Compound & Symmetry & System & experiment & Functional & Remark & Result \\
\hline
PrFe$_{2}$Co$_{2}$Ge$_{2}$ & Pnnm & - & - & PBE & - & volume 15.3 Å³ per atom \\
Ga2SeS & R3m & at 4.5 GPa & - & HSE06@PBE & - & theoretical smallest direct gap 1.997 eV \\
CoNbO$_{4}$ & Cmmm & 10 GPa & CoNbO4 (C2/m) at ambient pressure: volume = 11.76 Å³/atom (diffraction) & WC & - & volume 9.7 Å³ per atom \\
Ga5AlP3As3 & Pmm2 & - & - & PBE & - & theoretical smallest direct gap 1.297 eV \\
boron nitride & P$\bar{6}$m2 & - & - & LDA & - & lowest optical phonon at the zone centre (negative if imaginary) 55.29 cm⁻¹ \\
AlBN$_{2}$ & P3m1 & 3 GPa & - & PBE+D3(BJ) & doubtful & density of states within about 0.4 eV of the Fermi level 0.253 states/eV per atom \\
GaAlSe$_{3}$ & C2/m & biaxially strained by +1% in the (001) plane & - & PBE+D3(BJ) & - & theoretical band gap 0.00 eV \\
Cu$_{3}$FeSi$_{4}$ & R3 & 7.5 GPa & - & PBE & - & theoretical band gap 0.00 eV \\
PbZrN$_{2}$ & P3m1 & - & - & PET-MAD-S 1.6+D3(BJ) (machine-learned potential) & - & volume 19.5 Å³ per atom \\
Ag$_{2}$GaAlS$_{4}$ & I$\bar{4}$ & - & - & PET-OMAD-S (machine-learned potential) & - & lowest optical phonon at the zone centre (negative if imaginary) 34.51 cm⁻¹ \\
Nb2CN & Imm2 & +1% biaxial strain in the (001) plane & - & PBE & - & longest distance from C to its first shell of neighbours 2.277 Å; strain normal to the (001) plane -0.576 % \\
InAl4Sb5 & Cm & - & - & PET-OMat-S (machine-learned potential) & without LO-TO splitting & highest zone-center phonon frequency 306 cm⁻¹ \\
spinel cadmium chromium sulfide & - & biaxially strained by +0.75% in the (001) plane & unstrained CdCr2S4 (Fd-3m): volume = 19.05 Å³/atom (diffraction) & PBE & - & volume 19.7 Å³ per atom \\
Cu2ZnSnO4 & P-3m1 & -0.8% biaxial strain in the (0001) plane & - & rigid-ion Morse (force field) & - & volume 13.0 Å³ per atom \\
ZrTiSn$_{2}$S$_{8}$ & - & atomically thin sheet, both in-plane lattice constants changed by +1.5% & - & LDA & - & ionization potential 6.74 eV \\
Au$_{5}$Sn & R32 & - & - & r²SCAN & - & density of states within about 0.2 eV of the Fermi level 0.256 states/eV per atom \\
PtTa4C4Sn & P3m1 & - & - & PBE & doubtful: it includes the strain energy of another functional's geometry & formation energy 0.09 eV per atom \\
L10 PtPd & - & biaxially strained by -1% in the (001) plane & - & EAM (force field) & - & lowest optical phonon at the zone centre (negative if imaginary) 121.7 cm⁻¹ \\
Sr$_{2}$In$_{2}$O$_{5}$ & Ima2 & in the unit cell of Ba$_{2}$In$_{2}$O$_{5}$ & - & r²SCAN & - & mean distance to the nearest neighbour 2.213 Å; mean distance from the Sr site to its 7 nearest neighbours 2.742 Å \\
ringwoodite (magnesium orthosilicate) & - & biaxially strained by -3% in the (001) plane & unstrained Mg2SiO4 (Fd-3m): volume = 9.36 Å³/atom (diffraction) & PET-OMat-S (machine-learned potential) & - & volume 9.3 Å³ per atom \\
SrPbHf$_{2}$O$_{6}$ & Fm$\bar{3}$m & - & - & SCAN & doubtful & hole mass (harmonic mean over directions) 1.485 m_e \\
RhCo3 & R-3m & - & - & AM05 & - & density of states within about 0.2 eV of the Fermi level 1.182 states/eV per atom; mean Fermi velocity 2.983 10⁵ m/s; spin polarisation near the Fermi level -54.87 %; largest spin moment on one atom 1.883 μB \\
Be$_{3}$MgS$_{2}$Te$_{2}$ & R3m & - & - & PBE & - & lowest optical phonon at the zone centre (negative if imaginary) 56.49 cm⁻¹; mean electronic relative permittivity 6.009 \\
titanium monofluoride & F$\bar{4}$3m & 10 GPa & - & PBE & doubtful: it includes the strain energy of another functional's geometry & enthalpy relative to the P42/mmc structure 272.7 meV/atom \\
Ti$_{3}$WC$_{4}$ & Pm$\bar{3}$m & - & - & MACE-MPA-0 (machine-learned potential) & - & formation energy -0.71 eV per atom \\
Li$_{2}$Sn$_{2}$C$_{3}$ & R3m & 6 GPa & - & PBEsol & - & volume 13.1 Å³ per atom \\
ReMoSe$_{4}$ & - & atomically thin sheet & - & PBE & - & density of states within about 0.2 eV of the Fermi level 0.476 states/eV per atom \\
InGaO3 & R3c & +3% biaxial strain in the (11-20) plane, other dimensions held & - & PW91 & - & mean electron effective mass 0.12 electron masses \\
CdScGaC$_{2}$ & P$\bar{4}$m2 & - & - & SevenNet-0 (machine-learned potential) & - & volume 15.1 Å³ per atom \\
Li$_{4}$MoO$_{4}$ & I4/m & - & - & MACE-MPA-0 (machine-learned potential) & - & volume 11.3 Å³ per atom \\
Ga$_{5}$N$_{2}$P$_{2}$As & R3m & under uniaxial strain of +1% in the [0001] direction & - & PBE & - & lattice constant a 3.662 Å; lattice constant c 45.88 Å; density 4.802 g/cm³; mean distance to the nearest neighbour 2.156 Å; shortest distance from Ga to its first shell of neighbours 1.957 Å; longest distance from Ga to its first shell of neighbours 2.486 Å \\
TaTiN$_{2}$ & P$\bar{6}$m2 & - & - & r²SCAN & doubtful: it includes the strain energy of another functional's geometry & energy relative to the Imm2 order with 62% unlike pairs -43.53 meV/atom \\